First-principles data

Calculations on a nanosheet of GeSSe with GGA-PBE (remark: without LO-TO splitting) yield a top zone-centre optical mode of 357 1/cm.
Calculations on SnSi5 (space group I-4m2) with PET-OMat-S (machine-learned potential) (remark: without LO-TO splitting) yield a top zone-centre optical mode of 470 1/cm.
With PET-OMat-S+D3(BJ) (machine-learned potential), we obtain for PTaBr$_8$ (space group No. 10) a volume of 28.8 Å^3/atom.
Calculations on Ga$_6$P$_5$As (space group No. 25) (+1.6% biaxial (100) strain at constant perpendicular cell length) with GGA-PBE yield an average nearest-neighbor distance of 2.416 angstrom, a minimum first-shell distance around P of 2.407 angstrom and a maximum first-shell bond length around phosphorus of 2.426 angstrom.
Calculations on In$_5$GaN$_6$ (space group No. 157) (+1% strain applied along the [1$\bar{1}$00] axis) with PET-OMAD-S (machine-learned potential) yield an elastic strain energy of 0.717 meV per atom and a longitudinal stress in uniaxial tension (+) or compression (−) of 1.555 GPa.
With optB88-vdW, we obtain for Hf$_4$Cr$_2$CN (space group No. 164) an electronic DOS in a window of about ±0.2 eV centered on the Fermi energy of 0.615 states/eV per atom, a spin polarisation near the Fermi level of 1.85 % and a largest local magnetic moment (spin contribution) of 2.497 μ_B.
Calculations on CdMnTe2 (space group R3m) with GGA-PBE (remark: not the ground state) yield a volume of 34.1 Å^3/atom.
Calculations on a nanosheet of GeSb$_2$Te$_4$ with r²SCAN yield a directional harmonic mean hole mass ⟨1/m$_h$*⟩⁻¹ of 0.219 mₑ.
With PET-OMat-S (machine-learned potential), we obtain for InAlN$_2$ (space group No. 166) a compression modulus of 189 GPa.
Calculations on InAlPSb (space group No. 25) (-1% strain applied along the [001] axis) with LDA yield a lowest q = 0 optical phonon frequency ν$_{opt}$ (minus sign if imaginary) of 64.63 1/cm.
Calculations on MnFe2 (space group P-3m1) (-1.5% biaxial strain in the (0001) plane) with MEAM (force field) yield a volume of 11.8 Å^3/atom.
Calculations on 4H-SiC (space group P63mc) with GGA-PBE yield a volume of 10.5 Å^3/atom. When SiC (R3m) is measured, the volume is 10.33 Å³/atom (diffraction).
With r²SCAN, we obtain for PbFeF4 (space group I4/mcm) a largest local magnetic moment (spin contribution) of 3.720 μ_B.
With PET-MAD-S 1.6+D3(BJ) (machine-learned potential), we obtain for t-Te (-0.8% isotropic strain within the (0001) plane) a lowest q = 0 optical phonon frequency ν$_{opt}$ (minus sign if imaginary) of 85.08 1/cm.
Calculations on Mn$_2$PtPd$_5$ (space group No. 123) with r²SCAN yield an electronic DOS in a window of about ±0.2 eV centered on the Fermi energy of 0.809 states/eV per atom, a spin polarisation near the Fermi level of -22.52 % and a largest local magnetic moment (spin contribution) of 4.152 μ_B.
With HSE06@PBE, we obtain for Ca$_2$SnO$_4$ (space group No. 55) a calculated E$_{gap}$ of 4.46 eV. In experiments on Ca2SnO4 (Pbam), the band gap is 5.05 eV.